Calculated properties

compound; space group; method; result; lab value
vacancy-ordered double perovskite Rb2ZrCl6; -; r2SCAN+rVV10; "highest zone-centre vibrational wavenumber excluding the longitudinal-optical (LO) shift 334 cm⁻¹; position of the strongest Raman peak between 120 and 400 cm⁻¹ 165 cm⁻¹; dS/dΩ of the strongest Raman line within 120–400 cm⁻¹ 299.7 10⁻⁹ per cm and steradian; total Raman scattering efficiency in the 120–400 cm⁻¹ range (excluding LO modes) 486.0 10⁻⁹ per cm and steradian; integrated intensity of the dominant Raman line in the 120 to 400 cm⁻¹ window normalised to the sum over all lines above 50 cm⁻¹ (LO lines excluded) 59 %"; -
K2CaMgH6; Fm-3m, No. 225; DFT (r2SCAN); "highest zone-centre vibrational wavenumber excluding the longitudinal-optical (LO) shift 1426 cm⁻¹; position of the strongest Raman peak between 700 and 1400 cm⁻¹ 1143 cm⁻¹; dS/dΩ of the strongest Raman line within 700–1400 cm⁻¹ 14.0 10⁻⁹ per cm and steradian; total Raman scattering efficiency in the 700–1400 cm⁻¹ range (excluding LO modes) 15.6 10⁻⁹ per cm and steradian; integrated intensity of the strongest Raman peak between 700 and 1400 cm⁻¹ relative to the whole spectrum 79 %"; -
LiYSi; P-62m, No. 189; DFT (r2SCAN); "highest zone-centre vibrational wavenumber excluding the longitudinal-optical (LO) shift 412 cm⁻¹; min. optical phonon freq. 103 cm⁻¹; RMS phonon frequency 260 cm⁻¹"; -
LiLaTi2O6; R3, No. 146; DFT (r2SCAN); "highest zone-centre vibrational wavenumber excluding the longitudinal-optical (LO) shift 827 cm⁻¹; position of the strongest Raman peak between 120 and 400 cm⁻¹ 284 cm⁻¹; dS/dΩ of the strongest Raman line within 120–400 cm⁻¹ 1128.6 10⁻⁹ per cm and steradian; total Raman scattering efficiency in the 120–400 cm⁻¹ range (excluding LO modes) 4417.2 10⁻⁹ per cm and steradian; integrated intensity of the strongest Raman peak between 120 and 400 cm⁻¹ relative to the whole spectrum 19 %"; -
HfVH3; P4/nmm; DFT (r2SCAN); "highest zone-centre vibrational wavenumber excluding the longitudinal-optical (LO) shift 1370 cm⁻¹; min. optical phonon freq. 97 cm⁻¹; frequency of H vibrating in phase with its periodic images 1239 cm⁻¹"; -
BeICl; I2_12_12_1, No. 24; r2SCAN+rVV10; "highest zone-centre vibrational wavenumber excluding the longitudinal-optical (LO) shift 568 cm⁻¹; position of the strongest Raman peak between 120 and 400 cm⁻¹ 217 cm⁻¹; dS/dΩ of the strongest Raman line within 120–400 cm⁻¹ 56.1 10⁻⁹ per cm and steradian; total Raman scattering efficiency in the 120–400 cm⁻¹ range (excluding LO modes) 81.9 10⁻⁹ per cm and steradian; integrated intensity of the strongest Raman peak between 120 and 400 cm⁻¹ relative to the whole spectrum 22 %"; -
SrMg5; P6/mmm, No. 191; DFT (r2SCAN); "highest zone-centre vibrational wavenumber excluding the longitudinal-optical (LO) shift 282 cm⁻¹; min. optical phonon freq. 75 cm⁻¹; frequency of Sr vibrating in phase with its periodic images 88 cm⁻¹"; -
niter (KNO3); -; DFT (r2SCAN); "highest zone-centre vibrational wavenumber excluding the longitudinal-optical (LO) shift 1472 cm⁻¹; position of the strongest Raman peak between 700 and 1400 cm⁻¹ 1077 cm⁻¹; dS/dΩ of the strongest Raman line within 700–1400 cm⁻¹ 46.4 10⁻⁹ per cm and steradian; total Raman scattering efficiency in the 700–1400 cm⁻¹ range (excluding LO modes) 61.4 10⁻⁹ per cm and steradian; integrated intensity of the strongest Raman peak between 700 and 1400 cm⁻¹ relative to the whole spectrum 13 %"; -
ThTi2O6; C2/m; r2SCAN+rVV10; "highest zone-centre vibrational wavenumber excluding the longitudinal-optical (LO) shift 769 cm⁻¹; position of the strongest Raman peak between 700 and 1400 cm⁻¹ 769 cm⁻¹; dS/dΩ of the strongest Raman line within 700–1400 cm⁻¹ 353.3 10⁻⁹ per cm and steradian; total Raman scattering efficiency in the 700–1400 cm⁻¹ range (excluding LO modes) 353.3 10⁻⁹ per cm and steradian; integrated intensity of the strongest Raman peak between 700 and 1400 cm⁻¹ relative to the whole spectrum 10 %"; highest zone-centre phonon 765 cm⁻¹ (brannerite (monoclinic), ceramic, Raman spectroscopy)
CaCd2P2; P-3m1, No. 164; DFT (r2SCAN); "highest zone-centre vibrational wavenumber excluding the longitudinal-optical (LO) shift 256 cm⁻¹; min. optical phonon freq. 77 cm⁻¹; frequency of Ca vibrating in phase with its periodic images 156 cm⁻¹"; -
K2ZnO2; Ibam; DFT (r2SCAN); "highest zone-centre vibrational wavenumber excluding the longitudinal-optical (LO) shift 496 cm⁻¹; absolute Raman efficiency of the dominant line at wavenumbers greater than 50 cm⁻¹ 21.7 10⁻⁹ per cm and steradian; Raman efficiency summed over all non-longitudinal modes above 50 cm⁻¹ 102.1 10⁻⁹ per cm and steradian; strongest-peak-to-total Raman area ratio A_peak/A_total 21 %"; -
NaMg(SO4)F; C2/c; DFT (r2SCAN); "highest zone-centre vibrational wavenumber excluding the longitudinal-optical (LO) shift 1167 cm⁻¹; position of the strongest Raman peak 1003 cm⁻¹; absolute Raman efficiency of the dominant line at wavenumbers greater than 50 cm⁻¹ 51.2 10⁻⁹ per cm and steradian; Raman efficiency summed over all non-longitudinal modes above 50 cm⁻¹ 95.3 10⁻⁹ per cm and steradian; integrated intensity of the strongest Raman peak relative to the total above 50 cm⁻¹ (LO modes excluded) 54 %"; -